Simulation summary

Calculations on NaMgAl13Te20 (P1) with r2SCAN+rVV10 yield an enthalpy of formation of -0.58 eV per atom.
Calculations on Ba3PbSe4 (Pm-3m) with r2SCAN+rVV10 yield an enthalpy of formation of -1.94 eV per atom.
Calculations on Ta4InB4 (Immm) with DFT (r2SCAN) yield an enthalpy of formation of -0.72 eV per atom.
With DFT (r2SCAN), we obtain for Tl3TaO4 (Imm2) an enthalpy of formation of -1.77 eV per atom.
With r2SCAN+rVV10, we obtain for BeHfTe (P-3m1) an enthalpy of formation of -0.47 eV per atom.
With r2SCAN+rVV10, we obtain for Mg4Sn11Te16 (P4/mmm) an enthalpy of formation of -0.42 eV per atom.
With DFT (r2SCAN), we obtain for Sr2CaZnGaAsO4 (P4/nmm) an enthalpy of formation of -2.27 eV per atom.
With DFT (r2SCAN), we obtain for Mo2GeC (P63/mmc) an enthalpy of formation of -0.06 eV per atom.
Calculations on Ti8N7 (P4332) with DFT (r2SCAN) yield an enthalpy of formation of -1.87 eV per atom.
With HSEsol, we obtain for AgZn2AlTe4 (I-42m) an enthalpy of formation of -0.52 eV per atom.
With r2SCAN+U, we obtain for K2CoCr4O14·2H2O (P-1) an enthalpy of formation of -1.62 eV per atom.
With hybrid DFT (HSE06), we obtain for In4N3F3 (I213) an enthalpy of formation of -0.95 eV per atom.
Calculations on GdMgZn2N16H32Cl8 (P2/m) with r2SCAN+rVV10 yield an enthalpy of formation of -0.55 eV per atom.
Calculations on GdNi4Si (Cmmm) with DFT (PBEsol) yield an enthalpy of formation of -0.63 eV per atom.
With DFT (r2SCAN), we obtain for Ti2PbO (Cmcm) an enthalpy of formation of -1.29 eV per atom.
Calculations on LiAs3O8 (P21/c) with r2SCAN+rVV10 yield an enthalpy of formation of -1.45 eV per atom.
With hybrid DFT (HSE06), we obtain for chalcopyrite Ga0.5Al0.5As (I-42d) an enthalpy of formation of -0.53 eV per atom.
Measurements on V2O5 (Pmmn) find a formation enthalpy of -1550 kJ/mol (298 K, Kubaschewski thermochemical tables). Calculations on V2O5 (Pnma) with r2SCAN+rVV10 yield an enthalpy of formation of -2.50 eV per atom.
With DFT (r2SCAN), we obtain for CuAg3Zn2 (C2/m) an enthalpy of formation of 0.00 eV per atom.
Calculations on Li5Nb4SbF30 (P3) with r2SCAN+rVV10 yield an enthalpy of formation of -3.25 eV per atom.
With DFT (r2SCAN), we obtain for AgNiO2 (P21/m) an enthalpy of formation of -0.75 eV per atom.
Calculations on RbAg2TaSe4 (I222) with r2SCAN+rVV10 yield an enthalpy of formation of -0.69 eV per atom.
With DFT (r2SCAN), we obtain for LiScHf4Zr15O39 (P1) an enthalpy of formation of -3.66 eV per atom.
With DFT (r2SCAN), we obtain for ScAu2In (Fm-3m) an enthalpy of formation of -0.69 eV per atom.
Calculations on HfGeTe (P4/nmm) with DFT (r2SCAN) yield an enthalpy of formation of -0.76 eV per atom.
With hybrid DFT (HSE06), we obtain for InAlO3 (Pna21) an enthalpy of formation of -2.32 eV per atom.
With rev-vdW-DF2, we obtain for PtSeCl (P2/c) (no spin) an enthalpy of formation of -0.48 eV per atom.
With hybrid DFT (HSE06), we obtain for Sr4GaSn11O16 (P1) an enthalpy of formation of -1.66 eV per atom.
Calculations on Ca2PbSnSi2O10 (P-1) with B3LYP yield an enthalpy of formation of -2.50 eV per atom.
With r2SCAN+rVV10, we obtain for Ba2ZnTeO6 (R-3m) an enthalpy of formation of -2.30 eV per atom.
Calculations on Sc4Sn3 (I-43d) with r2SCAN+rVV10 yield an enthalpy of formation of -0.75 eV per atom.
Calculations on LiEuAs (Pnma) with DFT (r2SCAN) yield an enthalpy of formation of -1.21 eV per atom.